formula	space group	system	measured	functional	remark	result
KNaAl2Ge2	P4mm	at 6 GPa	-	optB86b-vdW	-	atomic volume 20.7 Å^3/atom
HfTiZr2O2	P1	at 3 GPa	-	hybrid DFT (HSE06)	-	computed electronic band gap 0.00 eV
C$_{2}$H$_{6}$Mg	P2$_{1}$/c	lattice parameters set to C$_{2}$H$_{6}$Zn values	-	GW (G0W0 from HSE06)	-	computed electronic band gap 5.15 eV
La2SbSe	P4/mmm	-	-	RPA@r²SCAN	doubtful: it includes the strain energy of another functional's geometry	energy relative to the R-3m ordering 13.08 meV per atom
Cd$_{4}$CsO$_{2}$Rb$_{3}$S$_{4}$	P1	-	-	DFT-PBEsol	-	average electron effective mass 0.24 m_0
tin aluminum carbide SnAl$_{2}$C	R-3m	-	-	DFT-PBEsol	-	atomic volume 16.0 Å^3/atom
Y6As2SbBi3	C2/m	at 4 GPa	-	DFT (r2SCAN)	-	lattice parameter a 18.59 Å; lattice parameter b 4.247 Å; lattice constant c 8.552 Å; density 7.248 g/cc; average nearest-neighbour interatomic distance 2.945 Å; shortest Sb nearest-neighbour distance 3.000 Å
calcium cadmium oxide Ca$_{2}$CdO$_{3}$	C2/c	-	-	DFT-PBEsol	-	energy relative to the Immm ordering 0.277 meV per atom
nitrogen (N)	C222$_{1}$	at a pressure of 0.5 GPa	N2 (Pa-3): optical gap = 8.5 eV (film, 6 K, VUV absorption)	r²SCAN+D3(BJ)	-	computed direct gap E$_{g}$,dir 7.728 eV
BaO$_{6}$SbScSr	R3	lattice parameters set to BaSrScBiO$_{6}$ values	-	AK13	-	average electron effective mass 0.58 m_0
Hf$_{3}$Se$_{4}$Te$_{2}$	C2/m	-	-	r²SCAN+D3(BJ)	-	shortest Te nearest-neighbour distance 2.877 Å; longest Te–X distance (X = first-shell neighbor) 2.877 Å
sodium gold selenide NaAuSe	P6$_{3}$/mmc	lattice parameters set to NaAuTe values	-	DFT-PBEsol	-	computed electronic band gap 0.00 eV
Cr-Au compound CrAu$_{5}$	C2/m	uniaxial [001] strain of +2%, laterally clamped	-	DFT-PBEsol	-	average nearest-neighbour interatomic distance 2.825 Å; shortest Au nearest-neighbour distance 2.793 Å; longest Au–X distance (X = first-shell neighbor) 2.911 Å
Fe-Ni-Cu compound FeNi$_{4}$Cu$_{2}$	C2/m	-	-	DFT (LDA)	doubtful: it includes the strain energy of another functional's geometry	formation energy from the elements 0.03 eV/atom
gallium aluminum arsenide Ga$_{4}$Al$_{3}$As$_{7}$	P1	-	-	DFT-PBEsol	-	density 4.559 g/cc; average nearest-neighbour interatomic distance 2.461 Å; lattice parameter a 5.688 Å; lattice parameter b 6.967 Å; lattice constant c 8.993 Å
TaNbW2Co8	P3m1	-3% uniaxial strain along [1-100]	-	DFT (r2SCAN)	-	density of states within about 0.4 eV of the Fermi energy 1.371 states/eV per atom; strain energy per atom 14.45 meV per atom; uniaxial stress (tension positive) -12.79 GPa
niobium chromium carbide NbCr$_{3}$C$_{4}$	Pm-3m	-2% equibiaxial strain in (001)	-	PET-OMat-S (machine-learned potential)	-	strain energy per atom 11.15 meV per atom; average of the two in-plane principal stresses (tension taken as positive) -10.13 GPa
Sb$_{4}$Si$_{3}$	P-43m	-	-	SCAN	-	formation energy from the elements 0.25 eV/atom
AlCa$_{3}$NSb$_{2}$	Immm	-	-	MS1	-	atomic volume 23.5 Å^3/atom
Hf2Ti2Cd2AlGa	Pmm2	-	-	DFT (r2SCAN)	-	density of states within about 0.4 eV of the Fermi energy 0.776 states/eV per atom
Be$_{3}$Hg$_{2}$Se$_{3}$Te$_{2}$	Cm	uniaxial strain ε = +2% along [010]	-	DFT-PBEsol	doubtful	orientationally averaged effective hole mass (harmonic average) 0.386 m_0
anti-ReO3 copper nitride	-	-	volume = 13.87 Å³/atom (diffraction)	DFT-PBEsol	-	atomic volume 13.4 Å^3/atom
Au-In compound Au$_{6}$In	R-3	at a pressure of 5 GPa	-	PET-MAD-S 1.6 (machine-learned potential)	-	atomic volume 17.6 Å^3/atom
NiPdZn10	Imm2	+2.25% uniaxial strain along [010], other dimensions held	-	PBEsol+DMFT	-	largest persistent d-electron local moment in the paramagnet 0.037 μB; highest instantaneous on-site magnetic moment of the d electrons 0.874 μB; quasiparticle mass enhancement 1/Z 1.055
Ca6In2O	Fm-3m	+2% biaxial strain in the (110) plane, other dimensions held	-	hybrid DFT (HSE06)	-	density of states within about 0.2 eV of the Fermi energy 0.884 states/eV per atom; strain energy per atom 5.800 meV per atom; average of the two in-plane principal stresses (tension taken as positive) 1.599 GPa
NbS3-I	P-1	-0.8% biaxial strain in the (001) plane	-	rev-vdW-DF2	-	strain energy per atom 1.482 meV per atom; average of the two in-plane principal stresses (tension taken as positive) -1.373 GPa
ZnMoCl6	R-3	-	-	DFT (r2SCAN)	-	formation energy from the elements -1.12 eV/atom
HfPSiZr	P-6m2	-	-	PET-MAD-S 1.6 (machine-learned potential)	-	atomic volume 19.0 Å^3/atom
calcium ruthenium oxide CaRuO$_{4}$	I4$_{1}$/a	-	-	LAK	not the ground state; doubtful: it includes the strain energy of another functional's geometry	formation energy from the elements -1.95 eV/atom
AuBr$_{2}$ClNa$_{2}$Rb$_{2}$	P2/m	-	-	vdW-DF3-opt2	-	atomic volume 33.3 Å^3/atom
LaSnSbO6	P-31m	-	-	MACE-MPA-0 (machine-learned potential)	-	atomic volume 14.9 Å^3/atom
Ge$_{2}$Si$_{3}$Sn$_{2}$	R3m	-	-	BEEF-vdW	-	formation energy from the elements 0.13 eV/atom